Computed values

Task: estimate the Meep, on r²SCAN result for the Zr-Mo-Ru-Ga compound Zr₃MoRuGa (space group P3m1, trigonal).
Answer: polarization extinction ratio (PER) of the wire grid at 365 nm 37.4 dB and transmission of the wire grid at 365 nm 66 %

Task: estimate the r2SCAN meta-GGA result for Ti₂GaN MAX phase.
Answer: density ρ 5.75 g/cc, E_hull (compound itself excluded from the hull) -42 meV/atom and D(E_F) 0.41 per eV per atom
When it is measured, the density is 5.73 g/cm³ (hexagonal, calculated from lattice parameters).

Task: estimate the r²SCAN+rVV10 result for ScSbTe3 (space group Pnma).
Answer: shear modulus of elasticity 15 GPa and Young's modulus of elasticity 37 GPa

Q: What does Boltzmann equation in the hybrid HSE06 give for CuMgP2O7 (space group P-1)?
A: The relative weight of the Wigner coherence term in κ_lat at room temperature (BTE with the HSE06 hybrid functional) is 11.80 % and the mean frequency-normalised phonon linewidth at room temperature from HSE06 Boltzmann transport is 2.16 %.

Task: estimate the r2SCAN meta-GGA result for iron aluminum silicide (Fe₅Al₄Si) (space group C2/m, monoclinic).
Answer: density ρ 5.83 g/cc, E_hull (compound itself excluded from the hull) 66 meV/atom, atomisation energy per atom 4.43 eV per atom and D(E_F) 0.66 per eV per atom

Q: What does rev-vdW-DF2 give for calcium copper antimonide (CaCuSb) (space group P6₃/mmc, hexagonal)?
A: The cell volume per atom is 23.0 Å³ per atom.
Measurements on it find a volume of 23.29 Å³/atom (diffraction).

Task: estimate the r²SCAN+rVV10 result for CaBi2O5 (space group Pbca).
Answer: heat of formation -1.73 eV per atom

Task: estimate the r²SCAN+rVV10 result for PrGaTe2 (space group Cmcm).
Answer: compression modulus 51 GPa

Q: What does an independent-particle absorption spectrum (r²SCAN, shifted to HSE06's gap) give for barium titanium oxide (BaTiO₃) (space group Amm2, orthorhombic)?
A: The theoretical energy of the absorption threshold above the fundamental gap is 0.48 eV, the birefringence at 589 nm is 0.080 and the refractive index at 589 nm is 2.28.
As measured, it has a size of the birefringence of 0.115 (orthorhombic, single crystal, 273 K, n_a - n_b, orthorhombic axes, a polar) and a refractive index of 2.395 (orthorhombic, at 589 nm, least principal value).

Q: What does HSE06 hybrid DFT give for Cu₂CdSnTe₂S₂ (space group C2, monoclinic) (temperature: 300)?
A: The HSE06 κ_ph(300 K) along the crystallographic c axis from the Peierls–Boltzmann equation is 4.02 W m-1 K-1.

Task: estimate the r2SCAN meta-GGA result for the (110) surface of Ca3ZnO (space group Pm-3m).
Answer: surface energy σ 0.73 J/m^2

Task: estimate the r2SCAN meta-GGA result for cadmium beryllium sulfide (CdBeS₂) (space group Pna2₁, orthorhombic).
Answer: cell volume per atom 19.1 Å³ per atom

Q: What does r2SCAN meta-GGA give for lutetium magnesium germanide (Lu₄MgGe₄) (space group Pnma, orthorhombic)?
A: The heat of formation is -0.83 eV per atom.

Q: What does r2SCAN meta-GGA give for strontium hafnium titanium oxide (Sr₄Hf₃TiO₁₂) (space group P1̄, triclinic)?
A: The largest eigenvalue of κ_lat (r2SCAN, phonon BTE, T = 300 K) is 2.67 W m-1 K-1.

Task: estimate the phonons alone in r²SCAN, at 300 K result for zirconium aluminum carbide (ZrAl₄C₄) (space group P3̄m1, trigonal).
Answer: electron λ_mfp (300 K, r2SCAN, any SOC correction applied) 6.7 nm and phonon contribution to the electrical resistivity at room temperature 95.58 μΩ·cm

Task: estimate the r2SCAN meta-GGA result for scandium niobium germanide (Sc₂Nb₃Ge₃) (space group Amm2, orthorhombic).
Answer: shear modulus of elasticity 81 GPa and Young's modulus of elasticity 204 GPa